- rhombohedral TaWMoN$_{3}$ in R3: r²SCAN average volume per atom 10 A^3/atom
- trigonal MgZn$_{5}$O$_{6}$ in P31m: GGA-PBEsol average volume per atom 12 A^3/atom
- Rh3Al5 in P4mm: MS-B86bl average volume per atom 15 A^3/atom
- monoclinic Ba$_{3}$Pt$_{3}$AlZn$_{2}$In$_{3}$ in Cm: GGA-PBEsol average volume per atom 26 A^3/atom
- tetragonal HfZrInAl in P4mm: HSE average volume per atom 20 A^3/atom
- WVN2 in P-6: GGA-PBEsol average volume per atom 9 A^3/atom
- tetragonal VZn$_{2}$Ga in P4/mmm: GGA-PBEsol average volume per atom 13 A^3/atom
- HgTe in F-43m: SG4 average volume per atom 35 A^3/atom; vs experiment: volume 33.50 Å³/atom (diffraction)
- YRuGa in P-6m2: GGA-PBEsol average volume per atom 19 A^3/atom
- tetragonal GeSiO$_{4}$ in I4$_{1}$md, +2% uniaxial strain along [110]: PET-OMat-S+D3(BJ) (machine-learned potential) average volume per atom 9 A^3/atom
- cubic ScZrRhCu in F$\bar{4}$3m, +1.5% biaxial strain in the (001) plane: HISS average volume per atom 17 A^3/atom
- rhombohedral NiGaSb in R$\bar{3}$m: PET-OMat-S (machine-learned potential) average volume per atom 18 A^3/atom
- tetragonal Ba$_{3}$CoN$_{2}$O in P4/mmm: DFT-LDA average volume per atom 20 A^3/atom
- PbGa2Te4 in Cccm: PET-OMat-S (machine-learned potential) average volume per atom 33 A^3/atom
- monoclinic W$_{2}$SnS$_{3}$Se$_{3}$ in Cm, -1.6% biaxial strain in the (001) plane: HSE06+D3(BJ) average volume per atom 19 A^3/atom
- rhombohedral FeRh$_{2}$In in R$\bar{3}$m, -1% biaxial strain in the (0001) plane: GGA-PBEsol (remark: not the ground state) average volume per atom 15 A^3/atom
- orthorhombic MoPd in Pmma: DFT-LDA average volume per atom 14 A^3/atom
- hexagonal Ti$_{4}$GaSiN$_{2}$ in P$\bar{6}$m2: r²SCAN average volume per atom 13 A^3/atom
- trigonal Li$_{4}$Se$_{3}$S in P3m1: r²SCAN average volume per atom 19 A^3/atom
- orthorhombic LaAg$_{2}$Pt$_{3}$ in Cmmm: MACE-MPA-0 (machine-learned potential) average volume per atom 20 A^3/atom
- rhombohedral zirconium disulfide in R$\bar{3}$m, at 2 GPa: vdW-DF-C09 average volume per atom 21 A^3/atom
- C11b Cr2Al in I4/mmm, -1.6% biaxial strain in the (110) plane: HISS average volume per atom 12 A^3/atom
- CrRh5 in Cmmm: GGA-PBEsol average volume per atom 13 A^3/atom
- HfSnO4 in Cmmm, 1 + 1 superlattice: r²SCAN average volume per atom 12 A^3/atom